DFT results

SrPdZn4 [No. 187]; HSE12s; density of states within about 0.2 eV of the Fermi energy 0.458 states/eV per atom
LaHBrI [No. 160]; LAK; electron effective mass m* 1.28 m_0
Hf3Ti2In [No. 65], under 6 GPa; PBEsol; lowest zone-center optical phonon frequency (negative if imaginary) 104.5 cm⁻¹
Li2InBS4 [No. 82]; r2SCAN; electron effective mass m* 0.44 m_0
ZrFeRhGa [F-43m]; SCAN; atomic volume 14.5 Å3/atom
AgAuTlBiCl6 [No. 146]; PBEsol; crystal density 5.532 g/cm3; average distance from each atom to its closest neighbor 2.587 Å; lattice parameter a 7.166 Å; mean interatomic distance between silver and its 6 nearest neighbouring atoms 2.706 Å; mean interatomic distance between gold and its 6 nearest neighbouring atoms 2.954 Å
MnRh2Al3 [No. 123]; revTPSS; density of states within about 0.2 eV of the Fermi energy 0.314 states/eV per atom; spin polarization near EF 4.69 %; highest spin moment of any atom 2.455 Bohr magnetons
FeSi [Pm-3m], +2% biaxial strain in the (111) plane, other dimensions held; PBEsol; lowest zone-center optical phonon frequency (negative if imaginary) 276.9 cm⁻¹
AgGa3As2S2 [No. 115]; optB88-vdW; lowest zone-center optical phonon frequency (negative if imaginary) -76.41 cm⁻¹
RbNaLiAs [R3m]; WC (remark: doubtful: it includes the strain energy of another functional's geometry); formation energy per atom -0.50 eV atom⁻¹
ordered Hg0.25Zn0.75S0.5Te0.5 [No. 160]; PET-OMAD-S+D3(BJ) (machine-learned potential) (remark: without LO-TO splitting); highest-frequency Γ mode without LO–TO splitting 337 cm⁻¹
ordered Ga0.25Al0.75Sb0.75As0.25 [No. 25], ε_biax = -0.75% in the (100) plane; HSE06; atomic volume 27.3 Å3/atom
Co5Al4Ge [No. 123], ε_[001] = +0.5%, uniaxial; LDA; density of states within about 0.2 eV of the Fermi energy 0.635 states/eV per atom; spin polarization near EF 13.83 %; highest spin moment of any atom 0.429 Bohr magnetons
Cd2Mg5Te7 [No. 160]; PBEsol; electron effective mass m* 0.13 m_0
α-GeTe [No. 160], ε_[11-20] = +1%, uniaxial; WC; atomic volume 26.3 Å3/atom [lab value: unstrained GeTe (Fm-3m): volume = 26.81 Å³/atom (diffraction)]
InGa4As2Sb3 [R3m]; r2SCAN; atomic volume 27.5 Å3/atom
Sr2Li3Al4Si [No. 115]; PBEsol; density of states within about 0.2 eV of the Fermi energy 0.426 states/eV per atom
BaMgAg2Si [No. 119], fixed BaMgAg2Al cell; HISS; theoretical energy gap 0.00 eV
V5Ru3 [No. 65]; HSE06; theoretical energy gap 0.00 eV
GaNbO4 [No. 12]; optPBE-vdW; atomic volume 12.9 Å3/atom [lab value: GaNbO4 (C2): volume = 12.59 Å³/atom (diffraction)]
In2B2AsSb3 [Pmm2]; HSE06; atomic volume 24.2 Å3/atom
Cu2HgSnSTe3 [Cm]; HSE06 (remark: doubtful); theoretical energy gap 0.45 eV
YCoSi [P4/nmm]; r2SCAN; lowest zone-center optical phonon frequency (negative if imaginary) 139.9 cm⁻¹
Ta2WSnSe8 [No. 156]; vdW-DF3-opt2; formation energy per atom -0.51 eV atom⁻¹
trirutile-type MgBi2O6, ε_biax = +1% in the (001) plane, all other strains zero; r2SCAN (remark: doubtful: the gap is so narrow that the bands may be crossed or inverted); theoretical minimum vertical band gap 0.017 eV [lab value: unstrained MgBi2O6 (trirutile, P42/mnm): band gap = 1.61 eV]
ordered PbHf0.5Ti0.5O3 [No. 146], fixed Pb2HfZrO6 cell; r2SCAN (remark: doubtful: two programs disagree under PBEsol); ne − no -0.219
Mg2Al2S3Te2 [No. 164], under 4.5 GPa; LDA; lowest zone-center optical phonon frequency (negative if imaginary) 38.92 cm⁻¹
CoB [Cmcm], +2.25% shear strain between [010] and [100]; MACE-MPA-0 (machine-learned potential); energy relative to the unstrained structure 1.983 meV per atom; shear component of the stress tensor 3.585 GPa
ordered Mg0.5Zn0.5Ti [No. 99], fixed MgSc2Zn cell; r2SCAN; density of states within about 0.2 eV of the Fermi energy 0.785 states/eV per atom; mean Fermi speed 2.892 10⁵ m/s; unscreened plasma energy averaged over polarisation directions 3.247 eV; intraband plasma frequency ωp (E ∥ ab) 3.060 eV; intraband plasma frequency ωp (E ∥ c) 3.593 eV; directionally averaged resistivity–mean free path product 16.47 10⁻¹⁶ Ω m²
Au3Ge [No. 221]; rSCAN (remark: doubtful); mean Fermi speed 9.845 10⁵ m/s
HfTiBS [No. 164]; PBEsol; atomic volume 14.2 Å3/atom
Na4PdPtSe4 [No. 8]; r2SCAN; electron effective mass m* 0.66 m_0